DFT results

revPBE run on KI [Fm-3m] finished: longitudinal elastic wave velocity = 2.32 km/s, transverse sound velocity = 1.33 km/s, Debye temperature (Θ_D) = 118 K; vs expt.: longitudinal speed of sound = 2.623 km/s, transverse speed of sound = 1.382 km/s (rock salt, single crystal, 295 K, Hill average of single-crystal constants, ultrasonic pulse), Debye temperature = 132 K (cubic)
DFT-r2SCAN run on zinc-blende GaAs [F-43m] finished: longitudinal elastic wave velocity = 5.07 km/s, Debye temperature (Θ_D) = 348 K; vs expt.: longitudinal speed of sound = 5.09 km/s (298 K), Debye temperature = 344 K (zincblende, 300 K)
DFT-PBE run on AlNTi2 MAX phase finished: longitudinal elastic wave velocity = 8.54 km/s, transverse sound velocity = 5.25 km/s, Debye temperature (Θ_D) = 728 K; vs expt.: longitudinal speed of sound = 8.7 km/s (polycrystal, ultrasonic pulse echo), transverse speed of sound = 5328 m/s (211 MAX phase), Debye temperature = 600 K (211 MAX phase, diffraction)
AM05 run on rocksalt NV finished: longitudinal elastic wave velocity = 9.48 km/s, transverse sound velocity = 5.18 km/s, Debye temperature (Θ_D) = 838 K; vs expt.: Debye temperature = 420 K (B1, calorimetric, computed per mole of metal atoms, not per mole of all atoms, low-temperature specific heat)
DFT-PBEsol run on Ba2Cl2Cu3O4 [I4/mmm, tetragonal] finished: longitudinal elastic wave velocity = 4.25 km/s, transverse sound velocity = 2.21 km/s, Debye temperature (Θ_D) = 258 K
DFT (LDA) run on hcp Sc finished: longitudinal elastic wave velocity = 5.79 km/s, transverse sound velocity = 3.33 km/s, Debye temperature (Θ_D) = 390 K; vs expt.: longitudinal speed of sound = 5.57 km/s, transverse speed of sound = 3.07 km/s, Debye temperature = 345.3 K (α, hcp, at 0 K)
optB86b-vdW run on spinel Cr2MnS4 finished: longitudinal elastic wave velocity = 5.76 km/s, transverse sound velocity = 2.97 km/s, Debye temperature (Θ_D) = 378 K
DFT (LDA) run on NiTa2O6 [P42/mnm] finished: longitudinal elastic wave velocity = 6.22 km/s, transverse sound velocity = 3.23 km/s, Debye temperature (Θ_D) = 475 K
DFT-PBE run on Pb2Pd [I4/mcm, tetragonal] finished: longitudinal elastic wave velocity = 2.73 km/s, transverse sound velocity = 1.19 km/s, Debye temperature (Θ_D) = 137 K; vs expt.: Debye temperature = 152 K (calorimetric, low-temperature specific heat)
optB88-vdW run on Ga4Mn [Im-3m, cubic] finished: longitudinal elastic wave velocity = 5.15 km/s, transverse sound velocity = 3.11 km/s, Debye temperature (Θ_D) = 393 K; vs expt.: Debye temperature = 389 K (cubic PtHg4 type, calorimetric, relaxation calorimetry)
AM05 run on type-I clathrate K4Si23 finished: longitudinal elastic wave velocity = 7.73 km/s, transverse sound velocity = 4.61 km/s, Debye temperature (Θ_D) = 559 K; vs expt.: Debye temperature = 577 K (type-I clathrate)
r2SCAN+D3 run on IrSb3 [Im-3, cubic] finished: longitudinal elastic wave velocity = 4.72 km/s, transverse sound velocity = 2.76 km/s, Debye temperature (Θ_D) = 310 K; vs expt.: longitudinal speed of sound = 4675 m/s (skutterudite, 298 K, ultrasonic), transverse speed of sound = 2717 m/s (skutterudite, 298 K, ultrasonic), Debye temperature = 303 K (skutterudite)